NaScO2 (R-3m): calculated and measured properties

### Volume
| source | value | notes |
|---|---|---|
| r2SCAN+D3(BJ) | 13.97 Å³/atom | calculated |
| SevenNet-l3i5 (machine-learned potential) | 14.51 Å³/atom | calculated |
| B3LYP | 14.35 Å³/atom | calculated |
| r2SCAN meta-GGA | 14.12 Å³/atom | calculated |
| HSE06 hybrid DFT | 14.07 Å³/atom | calculated |
| GGA-PBEsol | 14.07 Å³/atom | calculated |
| PBEsol+U | 13.98 Å³/atom | calculated |
| measured | 11.77 Å³/atom | diffraction |

### Lattice constant a
| source | value | notes |
|---|---|---|
| HSE06 hybrid DFT | 3.214 Å | calculated |
| measured | 3.166 Å | diffraction |

### Lattice constant c
| source | value | notes |
|---|---|---|
| HSE06 hybrid DFT | 18.88 Å | calculated |
| measured | 16.27 Å | diffraction |